rhombohedral NbNa$_{2}$SbO$_{6}$ in R3, rhombohedral was studied in HSEsol, where its computed bandgap equals 4.18 eV.
Within optB88-vdW, trigonal Ag$_{3}$Cd$_{2}$Mg in P-3m1, trigonal is found to have a computed bandgap of 0.00 eV.
Within rev-vdW-DF2, monoclinic HfZrBrCl$_{5}$ in Cm, monoclinic is found to have a computed bandgap of 0.00 eV.
the Ge(001) surface (hydrogen-terminated film, 4.3 Å thick) was studied in DFT-HSE06, where its computed bandgap equals 2.94 eV.
A 2D slab of monoclinic GaIn$_{2}$Se$_{3}$ in Cm, monoclinic (layer count 2) was studied in DFT (LDA), where its computed bandgap equals 0.87 eV.
Within DFT-PBEsol, the (010) surface of TiAl2 in Cmmm (12.2 Å film) is found to have a computed bandgap of 0.00 eV.
The (010) surface of ZrTiO4 in P21/m (5.4 Å film) was studied in DFT-PBEsol, where its computed bandgap equals 3.47 eV. In experiments on bulk ZrTiO4 (alloy, Pbcn), the band gap is 3.65 eV (diffuse reflectance at room temperature).
the trigonal NiCoFe(11-20) surface in P3m1, trigonal (slab thickness = 4.9 Å) was studied in DFT (LDA), where its computed bandgap equals 0.00 eV.
Within DFT-PBEsol, monoclinic TiHfO$_{4}$ in P2$_{1}$/m, monoclinic is found to have a computed bandgap of 3.50 eV. In experiments on TiHfO4 (orthorhombic, Pbcn), the optical gap is 3.42 eV (film, annealed, indirect allowed transition, XPS Hf:Ti 0.38:0.62, optical absorption).
monoclinic Cd$_{2}$ZnTe$_{3}$ in Cm, monoclinic was studied in HSE06@PBE, where its computed bandgap equals 1.62 eV.
Within HSE06@PBE, a 2D slab of monoclinic Bi$_{2}$YSbS$_{6}$ in Cm, monoclinic (1 ML) is found to have a computed bandgap of 1.67 eV.
tetragonal Ti$_{2}$SrBaO$_{6}$ in P4mm, tetragonal was studied in DFT (LDA), where its computed bandgap equals 1.69 eV. Experimentally, Ba0.5Sr0.5TiO3 (alloy, Pm-3m) has an optical gap of 3.2 eV (film, spin-coated at 8000 rpm on Si(100), annealed 850 C, reflectance Tauc plot).
Within DFT-HSE06, Si is found to have a computed bandgap of 1.31 eV. Measurements on it find a band gap of 1.12 eV (adamantine, 300 K).
A sheet of BiSbSe3 in R3m (1 layer) was studied in PBE+D3(BJ), where its computed bandgap equals 0.73 eV.
Within DFT-r2SCAN, the trigonal GaInAs$_{2}$(11-20) surface in P3m1, trigonal (slab thickness = 8.3 Å) is found to have a computed bandgap of 1.55 eV. Experimentally, bulk Ga0.5In0.5As (alloy, F-43m) has a band gap of 0.81 eV.
Within HSE06@PBE, the GaAs(110) surface (slab thickness = 16.3 Å) is found to have a computed bandgap of 1.25 eV. In the lab, bulk GaAs (F-43m) shows a band gap of 1.35 eV (direct).
the orthorhombic Al$_{2}$InP$_{2}$As(100) surface in Imm2, orthorhombic (slab thickness = 8.0 Å) was studied in HSE06@PBE, where its computed bandgap equals 2.03 eV.
the trigonal AlInN$_{2}$(11-20) surface in P3m1, trigonal (slab thickness = 9.9 Å) was studied in HSE06@PBE, where its computed bandgap equals 2.08 eV. In experiments on Al0.5In0.5N (alloy, wurtzite, P63mc), the optical gap is 2.56 eV (film, sputtered on sapphire, degenerate n-type 10^20-10^21 cm-3, Burstein-Moss shifted).
The (110) surface of Zr2CO in P4/mmm (4.6 Å film) was studied in DFT-PBE, where its computed bandgap equals 0.00 eV.
Within GW (G0W0 from PBE), monoclinic AlGa$_{3}$P$_{2}$As$_{2}$ in Pm, monoclinic is found to have a computed bandgap of 1.92 eV.
the tetragonal AuZr$_{2}$(100) surface in I4/mmm, tetragonal (slab thickness = 8.3 Å) was studied in DFT-r2SCAN, where its computed bandgap equals 0.00 eV.
Within PBE0@PBE, a 2D slab of monoclinic Sn$_{2}$SSe$_{3}$ in P2$_{1}$/m, monoclinic (1 ML) is found to have a computed bandgap of 2.22 eV.
The (010) surface of In2GaAl2P5 in Cm (6.0 Å film) was studied in HSE06@PBE, where its computed bandgap equals 1.33 eV.
Within DFT-PBEsol, the tetragonal Na$_{3}$K$_{2}$Cl$_{5}$(100) surface in I4/mmm, tetragonal (slab thickness = 8.4 Å) is found to have a computed bandgap of 4.35 eV.
Within DFT-PBE, the hexagonal RuMo(11-20) surface in P-6m2, hexagonal (slab thickness = 4.2 Å) is found to have a computed bandgap of 0.00 eV. Measurements on bulk Mo0.5Ru0.5 (alloy) find a band gap of 0 eV (a metal, no gap).
A 2D slab of monoclinic Bi$_{3}$SbSeTe$_{5}$ in Cm, monoclinic (layer count 2) was studied in DFT-HSE06, where its computed bandgap equals 0.78 eV.
the orthorhombic NiCoFe$_{2}$(110) surface in Pmmm, orthorhombic (slab thickness = 6.1 Å) was studied in DFT-PBEsol, where its computed bandgap equals 0.00 eV.
Within DFT (LDA), the trigonal Hg$_{2}$SSe(11-20) surface in P3m1, trigonal (slab thickness = 8.7 Å) is found to have a computed bandgap of 0.76 eV.
B3 MgO was studied in GW (G0W0 from PBEsol), where its computed bandgap equals 5.59 eV. Experimentally, MgO (rock-salt, Fm-3m) has a band gap of 7.8 eV (approximate).
Within DFT-HSE06, monoclinic Ga$_{3}$InAs$_{3}$Sb in Cm, monoclinic is found to have a computed bandgap of 0.68 eV.
Within optB86b-vdW, a sheet of ε-GaTe in P-6m2 (1 layer) is found to have a computed bandgap of 1.52 eV. Measurements on GaTe (C2/m) find a band gap of 1.67 eV (nanostructure, 4 layers, room-temperature photoluminescence peak).
Within DFT-r2SCAN, CsW2O6 in Fd-3m is found to have a computed bandgap of 0.00 eV.